Simulation summary

crystal & measured & functional & mean atomic volume [Å³ per atom] \\
\hline
NaCl-type gallium monotelluride & GaTe (C2/m): volume = 29.94 Å³/atom (diffraction) & r2SCAN-L & 25 \\